DFT results

| Formula | Space group | Theory | Shear modulus [GPa] | Young's modulus [GPa] | experiment |
|---|---|---|---|---|---|
| BaSrYTaO6 | P42/n | r2SCAN | 77 | 197 | - |
| InCdSrSb2 | R-3m, #166 | r²SCAN+rVV10 | 22 | 57 | - |
| TaHf7Mg3Na3N14 | R3, #146 | r2SCAN | 143 | 342 | - |
| Nb2CN | P63/mmc | PBEsol | 210 | 517 | - |
| Fe7Co10SnGe2 | I4/mmm | r2SCAN | 102 | 261 | - |
| ordered Cd0.5Zn0.5GeAsP | C2, #5 | r²SCAN+rVV10 | 41 | 104 | - |
| PaThBiO6 | Imm2, #44 | r2SCAN | 71 | 189 | - |
| Ti3N2 | R-3c, #167 | r2SCAN | 143 | 359 | - |
| ordered Mg0.75Cd0.25S | P-43m, #215 | r2SCAN | 20 | 54 | - |
| Bi9AgLi26 | P31m, #157 | r²SCAN+rVV10 | 23.7 | 57 | - |
| Co2YLuC2 | Pmmm, #47 | r2SCAN | 66 | 172 | - |
| RhFeLa2O6 | P21/c, #14 | r²SCAN+U | 70 | 187 | - |
| RuCrF8 | P-1, #2 | r²SCAN+U+rVV10 | 23 | 56 | - |
| Cu2Ni | Immm, #71 | r2SCAN | 70 | 186 | - |
| Pd5CoSi2 | P21/m, #11 | r2SCAN | 46 | 125 | - |
| Cu2GaO4 | Imma | r²SCAN+U | 70 | 186 | - |
| Ti5SiSb2 | I4/mcm, #140 | r2SCAN | 73 | 184 | - |
| Ba2ThZr4N8 | I4/mmm | r2SCAN | 74 | 192 | - |
| CdGeAs2 | P-4m2, #115 | r²SCAN+rVV10 | 26 | 68 | CdGeAs2 (I-42d): shear modulus = 29.5 GPa, Young's modulus = 76 GPa |
| PtMn2 | P4/mmm, #123 | r2SCAN | 82 | 205 | - |
| Rh2CoZr | P4/mmm, #123 | PBEsol | 105 | 271 | - |
| TeSe5 | C2, #5 | r²SCAN+rVV10 | 12 | 31 | - |
| AlFe3C | R-3m, #166 | r2SCAN | 84 | 214 | - |
| Cr2CaS4 | Pnma, #62 | r2SCAN | 54 | 135 | - |
| MnHgGeO4 | Pnma, #62 | r²SCAN+U+rVV10 | 43.3 | 117 | - |
| Ni3TeO6 | R3, #146 | r²SCAN+U | 86 | 224 | - |
| Pd5Cu4Rb6S12 | C2/m, #12 | r²SCAN+rVV10 | 11 | 30 | - |
| Ti6NH | P-31c | r2SCAN | 55 | 147 | - |
| SbO2 | P-1, #2 | r2SCAN | 37 | 93 | - |
| Fe6Mn2Ta | R-3, #148 | r2SCAN | 60 | 159 | - |
| Al10Co3Fe7 | P4/mmm, #123 | r2SCAN | 101 | 246 | - |
| PbCd2As2 | P-3m1, #164 | r²SCAN+rVV10 | 29 | 76 | - |